Simulation summary

ordered NbW$_{0.5}$Mo$_{1.5}$ (Cmm2) was studied in vdW-DF3-opt1, where its volume equals 16.2 Å³/atom.
Within GGA-PBEsol, Cu$_{2}$ZnSnS$_{4}$ (I$\bar{4}$) (-1.2% (001) biaxial strain) is found to have a volume of 19.2 Å³/atom. Experimentally, unstrained Cu2ZnSnS4 (I-4) has a volume of 20.02 Å³/atom (293 K, diffraction).
Within r²SCAN, zinc-blende CdS is found to have a volume of 25.4 Å³/atom. Measurements on it find a volume of 24.81 Å³/atom (diffraction).
BaTiF$_{6}$ (R$\bar{3}$m) was studied in r2SCAN+D3(BJ), where its volume equals 14.1 Å³/atom.
Within LDA, LaAg$_{3}$Al$_{2}$ (P6/mmm) is found to have a volume of 19.1 Å³/atom. Measurements on LaAg3Al2 (P6/mmm) find a volume of 20.21 Å³/atom (diffraction).
SnPtS$_{2}$Te$_{2}$ (P3m1) (-1% (0001) biaxial strain) was studied in HSE06+D3(BJ), where its volume equals 23.4 Å³/atom.
Within r²SCAN, MgCd3SeTe3 (Amm2) is found to have a volume of 33.2 Å³/atom.
L12 Ni$_{3}$Fe (Pm$\bar{3}$m) was studied in GGA-PBEsol, where its volume equals 10.6 Å³/atom. Experimentally, it has a volume of 11.14 Å³/atom (diffraction).
Within PET-OMAD-S+D3(BJ) (machine-learned potential), Sc$_{2}$InY$_{3}$N$_{6}$ (P$\bar{3}$m1) is found to have a volume of 12.6 Å³/atom.
Within GGA-PBEsol, Sr$_{2}$PtZn (R3m) is found to have a volume of 31.9 Å³/atom.
PbHg$_{4}$Se$_{2}$Te$_{3}$ (I$\bar{4}$m2) was studied in GGA-PBEsol, where its volume equals 34.2 Å³/atom.
BeCd3S4 (I-42m) was studied in GGA-PBEsol, where its volume equals 21.5 Å³/atom.
rhombohedral Bi$_{2}$Te$_{3}$ (under uniaxial strain of -3.6% in the [1$\bar{1}$00] direction) was studied in PET-OMat-S+D3(BJ) (machine-learned potential), where its volume equals 33.5 Å³/atom. In experiments on unstrained Bi2Te3 (R-3m), the volume is 33.87 Å³/atom (diffraction).
Within MACE-MPA-0 (machine-learned potential), Au$_{2}$In (Fd$\bar{3}$m) is found to have a volume of 21.0 Å³/atom.
ZrAuCuSn (Pmmm) was studied in r²SCAN, where its volume equals 18.4 Å³/atom.
Within GGA-PBEsol, KVCl$_{6}$ (R$\bar{3}$) is found to have a volume of 24.5 Å³/atom.
Within vdW-DF2, Co3In2Ge (Cmmm) is found to have a volume of 16.0 Å³/atom.
Within TM, InTe-II (+1.2% (111) biaxial strain) is found to have a volume of 29.3 Å³/atom. When unstrained InTe (Fm-3m) is measured, the volume is 29.22 Å³/atom (diffraction).
Within GGA-PBEsol, ZrTa2Ru (P4mm) is found to have a volume of 17.3 Å³/atom.
PN$_{2}$F$_{5}$ (P1) was studied in SevenNet-l3i5+D3(BJ) (machine-learned potential) (remark: doubtful: it relaxed to a cell whose proportions differ from the given one's by over 8%), where its volume equals 17.6 Å³/atom.
Within GGA-PBEsol, VS (Pnma) is found to have a volume of 13.0 Å³/atom. In experiments on VS (Pnma), the volume is 14.11 Å³/atom (diffraction).
VCrB2 (Amm2) (at 10 GPa) was studied in LDA, where its volume equals 8.0 Å³/atom.
Within GGA-PBEsol, In$_{2}$Al$_{2}$AsSb$_{3}$ (P$\bar{4}$m2) is found to have a volume of 30.0 Å³/atom.
Within OFR2, KRhS$_{2}$ (P$\bar{3}$m1) is found to have a volume of 19.8 Å³/atom.